First-principles data

[GGA-PBEsol] La2Pd2Te [P4/mbm]: mean density of states in a window of roughly ±0.2 eV centred on EF = 0.338 states/eV per atom
[HSE] TiAl [R-3m], (10-11) face, 10.0 Å thick layer: mean density of states in a window of roughly ±0.2 eV centred on EF = 0.620 states/eV per atom
[r²SCAN] Sc2O [P-3m1], (11-20) surface, 6.4 Å film: mean density of states in a window of roughly ±0.2 eV centred on EF = 0.955 states/eV per atom
[r²SCAN] SiO2 [P-1], Pb replacing Si (site 2 of 2), 1 in every 12 substituted: cell length a = 4.992 Å, b = 7.395 Å, c-axis lattice parameter = 7.469 Å, average bond length at the dopant site (4 nearest neighbors) = 2.020 Å, relative change in volume per atom = 5.185 %
[r²SCAN] Sn8Si7C [P1], neutral Sn vacancy (site 2 of 8), 32-atom cell (remark: doubtful: the result may have an error that comes from the set-up or the analysis): avg. 1NN radial relaxation around the defect (+ outward, − inward) = 0.534 Å
[GAM] Pt2CuAl [P4/mmm], Rh replacing Pt, 1 in every 16 substituted: mean density of states in a window of roughly ±0.4 eV centred on EF = 0.253 states/eV per atom
[DD-r2SCANH] PoI4 [P-1], S substituting for I (2-fold site), 1 in 24 (remark: doubtful): calculated maximum gap around the Fermi energy = 1.575 eV
[PET-MAD-S 1.6 (machine-learned potential)] Sr4Ca6Pd3Ir [P1]: Voigt–Reuss–Hill shear modulus = 12.86 GPa, modulus of elasticity (Hill average) = 33.16 GPa, highest phonon frequency at q = 0 for the cell used in the calculation = 211.6 1/cm, mixing energy relative to Sr2Ca3Ir2 and Sr2Ca3Pd2 in the C2/m structure = -8.155 meV/atom, Poisson's ratio (Voigt–Reuss–Hill average) = 0.290, longitudinal wave speed cL in a polycrystal = 3.245 km s⁻¹
[HSE] Ir2Co, film, in (110) orientation,, slab thickness ca. 9 Å, Miller indices {100} referred to the underlying cubic lattice: magnetic moment per atom = 0.96 μ_B/atom
[r2SCAN+SOC] RuPtNiAl3 [P4mm], Pb replacing Pt, 1 in every 4 substituted: substitution energy E_sub = 4.77 eV
[GGA-PBEsol] La2RhSe [R-3m], S replacing Se, 1 in every 7 substituted: mean density of states in a window of roughly ±0.4 eV centred on EF = 0.515 states/eV per atom
[r2SCAN+SOC] Rb3KAu2Sb2 [Pm], Na replacing Rb (site 1 of 3), 1 in every 12 substituted (remark: doubtful: it includes the strain energy of another functional's geometry): substitution energy E_sub = 0.39 eV
[PET-OMAD-S (machine-learned potential)] MgAu4CuAl2 [R-3m]: elastic constant C44 = 20.27 GPa, Poisson's ratio (Voigt–Reuss–Hill average) = 0.413, longitudinal wave speed cL in a polycrystal = 3.491 km s⁻¹, shear sound speed (polycrystalline) = 1.345 km s⁻¹, Debye temperature from elastic constants = 181.5 K
[r2SCAN+rVV10] ordered Sn0.25Si0.75 [Imm2], (010) face, film thickness: 13.2 Å, termination: H: ionization potential (IP) = 4.43 eV
[B1WC] Mg3MoN4 [Pmn21], As replacing N (site 3 of 3), 1 in every 16 substituted: calculated maximum gap around the Fermi energy = 3.093 eV, calculated energy separation between the highest filled and lowest empty states = 3.093 eV
[HSE] α-Zr2N2S: cell length a = 3.604 Å, c-axis lattice parameter = 6.411 Å, ρ_calc = 5.585 g/cc, mean nearest-neighbor separation = 2.266 Å, separation of the closest pair of atoms = 2.128 Å [expt.: a = 3.605, c = 6.421 Å (powder, diffraction)]
[r²SCAN] ordered Cd0.875Zn0.125S [Amm2], In replacing Cd (site 2 of 5), 1 in every 14 substituted: substitution energy E_sub = 0.99 eV
[r2SCAN+SOC] Nb10LiGa7 [Cm], two dopants in close proximity: mean density of states in a window of roughly ±0.4 eV centred on EF = 0.498 states/eV per atom
[OFR2] ordered Sn0.125Ge0.625Si0.25 [Amm2], As replacing Si, 1 in every 8 substituted: calculated energy separation between the highest filled and lowest empty states = 0.000 eV
[HSE] ZrPd2Si2 [I4/mmm], Ge substituting for Si, 1 in 10: mean density of states in a window of roughly ±0.4 eV centred on EF = 0.387 states/eV per atom
[GGA-PBEsol] YWN3 [Ama2], (010) face, 7.2 Å thick layer: CBM depth below vacuum = 3.12 eV
[HSE] Ca2Sb2O7 [Fd-3m], neutral Sb vacancy, 44-site supercell: calculated maximum gap around the Fermi energy = 1.303 eV, calculated energy separation between the highest filled and lowest empty states = 0.000 eV, net μ_spin per cell = 5 Bohr magnetons, highest spin moment of any atom = 0.637 Bohr magnetons [expt.: undoped Ca2Sb2O7 (weberite, Imma): band gap = 3.9 eV]
[r²SCAN] NiTeO [P4/nmm]: mean density of states in a window of roughly ±0.4 eV centred on EF = 0.686 states/eV per atom
[HSE] CdHg2Se3 [Cc], (010) face, 19.5 Å thick layer: calculated VBM–CBM gap = 0.90 eV